Crystal & Space group & Case & Functional & Formation enthalpy [eV atom⁻¹] & measured \\
\hline
orthorhombic Pb₃EuSe₄ & Cmmm, #65 & - & r²SCAN+rVV10 & -1.08 & - \\
tetragonal LaReSi & P4/nmm, #129 & no spin & DFT (PBE) & -0.41 & - \\
LaRu2Si2N & I4/mmm & - & DFT (r2SCAN) & -1.03 & - \\
tetragonal Hf₂TaW₂C₅ & I4/mmm, #139 & - & DFT (r2SCAN) & -0.45 & - \\
α-lithium metaaluminate & R3̄m, #166 & - & r²SCAN+D4 & -3.01 & LiAlO2 (P41212): formation enthalpy = -3.08 eV/atom (298 K, Kubaschewski's thermochemical tables) \\
orthorhombic Cu₃TaTe₂Se₂ & Cmm2, #35 & - & r²SCAN+rVV10 & -0.43 & - \\
rhombohedral U₃P₃S & R3̄, #148 & - & DFT (r2SCAN) & -1.32 & - \\
orthorhombic MnRh & Pnma, #62 & - & DFT (r2SCAN) & -0.33 & - \\